Q: What does HSE06 give for Cu2ZnCdGa2S6 [P1] (+2.4% biaxial strain in the (001) plane)?
A: The atomic volume is 21 Å^3/atom.

Task: estimate the PBEsol result for C2 Hf3 S2 Ti1 [P-3m1, #164] (+1.2% biaxial strain in the (0001) plane).
Answer: atomic volume 14 Å^3/atom

Task: estimate the rVV10 result for C$_{3}$H$_{5}$N$_{9}$ [P-1, #2].
Answer: atomic volume 10 Å^3/atom
When it is measured, the volume is 9.92 Å³/atom (150 K, diffraction).

Q: What does PBEsol give for Co4 Rh1 Ru1 [C2/m, #12]?
A: The atomic volume is 13 Å^3/atom.

Q: What does PBEsol give for Y3Pt2Ni3 [P-62m]?
A: The atomic volume is 18 Å^3/atom.

Q: What does rVV10 give for C$_{4}$H$_{20}$B$_{4}$Cl$_{2}$N$_{2}$O$_{6}$ [P-1, #2]?
A: The atomic volume is 9 Å^3/atom.

Task: estimate the PBEsol result for Ga1 In1 N1 Sb1 [P3m1, #156].
Answer: atomic volume 21 Å^3/atom

Task: estimate the SevenNet-0 (machine-learned potential) result for cubic BaPbO3 [Pm-3m].
Answer: atomic volume 17 Å^3/atom
In the lab, BaPbO3 (C2/m) shows a volume of 15.47 Å³/atom (diffraction).

Task: estimate the PET-OMat-S (machine-learned potential) result for Cs3 I2 O1 Rb1 [Immm, #71] (-1% biaxial strain in the (001) plane).
Answer: atomic volume 47 Å^3/atom

Task: estimate the HSE06+D3 result for Br4 C2 [P2$_{1}$/c, #14] (at 2 GPa).
Answer: atomic volume 24 Å^3/atom

Q: What does r²SCAN+rVV10 give for lead(II) carbonate (PbCO$_{3}$) [Pmmn, #59] (at 4 GPa)?
A: The atomic volume is 11 Å^3/atom.
In the lab, PbCO3 (Pnma) at ambient pressure shows a volume of 13.50 Å³/atom (diffraction).

Task: estimate the r²SCAN+rVV10 result for Cl2 Ga1 I2 Y1 [P-1, #2] (-1% biaxial strain in the (001) plane).
Answer: atomic volume 35 Å^3/atom